Calculated properties

compound & space group & system & measured & theory & remark & computed band gap [eV] \\
\hline
CuSe3Br & Pmna & - & CuSe3Br (phase not stated): optical gap = 2.0 eV (single crystal, 298 K, approximate value, spectral reflectance) & hybrid DFT (HSE06) & - & 2.16 \\
monoclinic Na$_{2}$ZnGe$_{2}$S$_{6}$ & Cc & structure from r2SCAN relaxation & band gap = 3.25 eV & r2SCAN with spin-orbit coupling & - & 2.76 \\
orthorhombic BaHo$_{2}$ZnO$_{5}$ & Pnma & - & - & DFT (PBE) & 4f levels left out & 3.08 \\
Sn2P2S6 & Pc & on the r2SCAN structure & - & hybrid DFT (HSE06) & it relaxed far from the starting structure & 2.82 \\
orthorhombic SrGa$_{2}$S$_{4}$ & Fddd & structure from r2SCAN relaxation & band gap = 4.4 eV (orthorhombic) & HLE17 & - & 3.68 \\
β-RuP$_{4}$ & - & - & band gap = 0.64 eV (h, triclinic, powder, 400 to 550 K, thermal gap, twice the resistivity activation energy, resistivity vs temperature) & optB86b-vdW & - & 1.06 \\
monoclinic LaSbS$_{2}$Br$_{2}$ & P2$_{1}$/c & after r2SCAN+rVV10 structural relaxation & - & LC-ωPBE & - & 7.74 \\
rhombohedral NaInSe$_{2}$ & R$\bar{3}$m & structure from r2SCAN relaxation & - & G0W0@r2SCAN, plus r2SCAN's shift by spin-orbit coupling & - & 2.24 \\
rock-salt LiCl & - & structure from r2SCAN relaxation & band gap = 9.4 eV (NaCl structure) & r2SCAN0 & - & 9.05 \\
rock-salt YN & Fm$\bar{3}$m & structure from r2SCAN relaxation & band gap = 1.5 eV & HSE06 with spin-orbit coupling & - & 1.07 \\
wurtzite CdS & P63mc & on the r2SCAN+rVV10 structure & band gap = 2.5 eV (298 K) & TASK & - & 2.81 \\
cubic NaI & Fm$\bar{3}$m & after r2SCAN+rVV10 structural relaxation & band gap = 5.8 eV & HSE06, changed by as much as spin-orbit coupling changes the semilocal one & - & 4.45 \\
monoclinic AlVTe$_{2}$O$_{8}$ & P2$_{1}$/c & - & band gap = 2.9 eV (UV-vis diffuse reflectance) & B3LYP & - & 4.65 \\
cristobalite-type BPO$_{4}$ & - & structure from r2SCAN relaxation & - & r2SCAN with spin-orbit coupling & - & 8.26 \\
Fe2TiO4 & Imma & - & Fe2TiO4 (Fd-3m): band gap = 2.12 eV & PBE0 & - & 2.08 \\
hexagonal BiTeCl & P6$_{3}$mc & after r2SCAN+rVV10 structural relaxation & band gap = 0.77 eV (an absorption edge that doping may raise slightly, at 5 K, by infrared transmission, on thin flakes) & G0W0@r2SCAN & - & 2.09 \\
γ-CuBr & - & structure from r2SCAN relaxation & band gap = 2.94 eV (cubic, 293 K) & PBE0 & - & 2.88 \\
rock-salt UO & - & - & - & MS2 & - & 0.00 \\
tetragonal RuIn$_{3}$ & P4$_{2}$/mnm & - & - & DFT (r2SCAN) & - & 0.37 \\
cubic ErPdSb & F$\bar{4}$3m & - & band gap = 0.28 eV (polycrystal, Arrhenius slope of high-temperature resistivity) & r2SCAN+rVV10 & 4f levels left out & 0.26 \\
jeppeite (K$_{2}$Ti$_{6}$O$_{13}$) & - & - & band gap = 3.5 eV (powder) & r2SCAN0 & - & 5.65 \\
monoclinic Ba$_{2}$ZnV$_{2}$O$_{8}$ & P2$_{1}$/c & structure from r2SCAN relaxation & - & an optimally tuned hybrid with spin-orbit coupling & - & 5.95 \\
InP & - & after r2SCAN+rVV10 structural relaxation & band gap = 1.35 eV (sphalerite, at Γ) & LAK & - & 1.60 \\
orthorhombic PrLuSe$_{3}$ & Cmcm & after r2SCAN+rVV10 structural relaxation & band gap = 1.56 eV (powder, diffuse reflectance) & LC-ωPBE & 4f levels left out & 5.45 \\